DFT results

## PtS2O8 in C2/m
rev-vdW-DF2 results
lowest q = 0 optical phonon frequency ν_opt (minus sign if imaginary): 71.38 cm-1

## Sn2C in #225
DFT (LDA) results
calculated energy gap: 0.0 eV

## CoPtNi4Si6 in Pmm2
DFT-r2SCAN results
mean atomic volume: 12 Å³/atom

## CaSc2O4 in #227
CAM-B3LYP results
calculated lowest direct band-gap energy E_dir: 9.002 eV
Voigt–Reuss–Hill shear modulus: 57.77 GPa
Young's modulus (Voigt–Reuss–Hill average): 153.4 GPa
C11: 193.2 GPa
C12: 126.0 GPa
C44: 83.05 GPa

## Sn3CdS4 in #221, (001) biaxial strain, ε = -1.6%
DFT-r2SCAN results
mean atomic volume: 23 Å³/atom

## TiSe in #194
DFT-HSE06 results
remark: doubtful: it includes the strain energy of another functional's geometry
formation energy per atom: -1.2 eV atom⁻¹
expt.: TiSe (phase not stated): formation enthalpy -222 kJ/mol (298.15 K, provisional value, uncertainty 42 kJ/mol, phase homogeneity range uncertain, calorimetry)

## D03 Mn3Si
DFT-PBEsol results
remark: doubtful
mean atomic volume: 11 Å³/atom
expt.: volume 11.71 Å³/atom (diffraction)

## Fe2YO in #74, -1.5% strain along the [010] axis, no transverse cell relaxation
DFT-r2SCAN results
near-Fermi-level density of states (DOS, window half-width ≈ 0.2 eV): 0.633 states/eV per atom
spin polarisation of the electronic states near the Fermi level: 21.79 %
largest single-site spin moment (m_max): 2.160 μB

## GdSbSO2 in #8
SevenNet-l3i5 (machine-learned potential) results
remark: without LO-TO splitting
highest optical phonon frequency at Γ: 517 cm-1

## CH7N7O4 in #7, (001) biaxial strain, ε = -1%
HSE06+D3(BJ) results
remark: doubtful: the cell isn't fully relaxed
calculated lowest direct band-gap energy E_dir: 4.111 eV
directionally averaged hole effective mass (harmonic mean): 4.837 mₑ
strain energy: 0.060 meV per atom
average in-plane stress (tensile positive): -0.142 GPa

## C16H11IO in #1
rVV10 results
B0: 13 GPa

## Pb2CdSnSe4 in R3m
r2SCANh results
calculated energy gap: 0.9 eV

## Mo3Rh in #223, (110) biaxial strain, ε = +0.75%
MACE-MPA-0 (machine-learned potential) results
strain energy: 1.710 meV per atom
average in-plane stress (tensile positive): 2.349 GPa

## tetragonal Heusler MnRh2Sb
DFT-r2SCAN results
Poisson's ratio (Voigt–Reuss–Hill average): 0.319
longitudinal wave speed cL in a polycrystal: 5.222 km/s
polycrystalline transverse sound velocity: 2.693 km/s
Debye temperature derived from elastic moduli: 361.6 K

## YNbS4 in I41/a
DFT-r2SCAN results
formation energy per atom: -1.5 eV atom⁻¹

## TiMoPtSi3 in #38
DFT-PBEsol results
cell length a: 3.270 angstrom
unit cell dimension b: 4.026 angstrom
cell parameter along the c axis: 13.00 angstrom
crystal density: 8.211 g/cc
average nearest-neighbour interatomic distance: 2.519 angstrom

## RbPbBi in P63mc, +1% biaxial strain in the (11-20) plane
DFT-r2SCAN results
strain energy: 0.835 meV per atom
average in-plane stress (tensile positive): 0.318 GPa

## Ti2W10Al3Cu in #42
r2SCAN+D3(BJ)-ATM results
mean atomic volume: 15 Å³/atom

## ordered Ni3Si0.5Ge0.5 in #166, [0001] axis strained uniaxially by +1%
DFT-r2SCAN results
cell length a: 4.939 angstrom
cell parameter along the c axis: 24.49 angstrom
crystal density: 8.722 g/cc
average nearest-neighbour interatomic distance: 2.453 angstrom
smallest first-neighbour distance of nickel: 2.449 angstrom
d_max from Ni to its first coordination shell: 2.532 angstrom

## Mg4ZnCdSe6 in #5
DFT-r2SCAN results
photon energy at which the absorption coefficient reaches 10 μm⁻¹: 3.187 eV
reflectance at 589 nm: 24.30 %
refractive index at 589 nm: 2.944
k (589 nm): 0.028
refractive index at 193 nm: 1.933
k (193 nm): 1.910

## C8H6I4 in #2
r2SCAN+D3(BJ) results
mean atomic volume: 17 Å³/atom

## Pd5PbAs in #123, (001) biaxial strain, ε = -1.6%
DFT (LDA) results
calculated energy gap: 0.0 eV

## Ge10SiC in #8
DFT-HSE06 results
mean atomic volume: 21 Å³/atom

## Rb2PdH6 in #225
DFT-r2SCAN results
Voigt–Reuss–Hill shear modulus: 7.49 GPa
Young's modulus (Voigt–Reuss–Hill average): 19.30 GPa
C11: 24.86 GPa
C12: 10.48 GPa
C44: 7.69 GPa